Formula	Space group	System	Method	Remark	Result	lab value
NbS2	-	2D sheet	PW91+SOC	-	electronic density of states near the Fermi level (within about 0.2 eV) 0.596 states/eV per atom	-
orthorhombic FeBiI	Pmn2_1, #31	[001] axis strained by -2.25%, remaining dimensions unchanged	PBEsol	-	electronic density of states near the Fermi level (within about 0.2 eV) 0.832 states/eV per atom; spin polarization near E_F -44.70 %; largest atomic spin magnetic moment 1.719 Bohr magnetons	-
monoclinic TiCoNi2Ge4	Pm, #6	-	revPBE	-	electronic density of states near the Fermi level (within about 0.2 eV) 0.649 states/eV per atom	-
orthorhombic Pt3Cu	Pmmm, #47	at 5 GPa	LAK	-	electronic density of states near the Fermi level (within about 0.2 eV) 1.244 states/eV per atom	-
TiCuAl2	Imm2	+4.5% uniaxial strain along [010], other dimensions held	PBEsol	-	electronic density of states near the Fermi level (within about 0.2 eV) 0.849 states/eV per atom; mean magnitude of the group velocity on the Fermi surface 3.532 10⁵ m/s; E_strain 19.57 meV per atom; σ (uniaxial, tension positive) 9.016 GPa	-
L10 FePt	-	at 10 GPa	r2SCAN	-	electronic density of states near the Fermi level (within about 0.2 eV) 0.577 states/eV per atom; mean magnitude of the group velocity on the Fermi surface 5.621 10⁵ m/s; spin polarization near E_F -51.20 %; largest atomic spin magnetic moment 3.182 Bohr magnetons	FePt (P4/mmm): ordered moment = 2.8 μB (for Fe, by neutron diffraction, on a bulk sample)
tetragonal TiCrCN	P4/mmm, #123	-	revPBE	not the ground state	electronic density of states near the Fermi level (within about 0.2 eV) 0.552 states/eV per atom; mean magnitude of the group velocity on the Fermi surface 3.030 10⁵ m/s; spin polarization near E_F 54.05 %; largest atomic spin magnetic moment 2.140 Bohr magnetons	-
V2Ta3C5	C2/m	-	PBE	-	electronic density of states near the Fermi level (within about 0.2 eV) 0.492 states/eV per atom	-
cubic Li2AgCd	F-43m, #216	-	PBEsol	-	electronic density of states near the Fermi level (within about 0.2 eV) 0.363 states/eV per atom; mean magnitude of the group velocity on the Fermi surface 9.292 10⁵ m/s; modulus of rigidity (Hill average) 13.33 GPa; VRH Young's modulus 36.69 GPa; c11 52.86 GPa; c12 47.67 GPa	-
trigonal PdGa2Si2	P-3m1, #164	-	LDA	-	electronic density of states near the Fermi level (within about 0.2 eV) 0.265 states/eV per atom	-
monoclinic MnFe2Pd3	P2/m, #10	lattice fixed to that of MnFe2Ni3	PBE	-	electronic density of states near the Fermi level (within about 0.2 eV) 0.824 states/eV per atom; spin polarization near E_F 3.47 %; largest atomic spin magnetic moment 2.788 Bohr magnetons	-
orthorhombic Sr2HfNbO6	Pmmm, #47	-	LAK	-	electronic density of states near the Fermi level (within about 0.2 eV) 0.250 states/eV per atom	-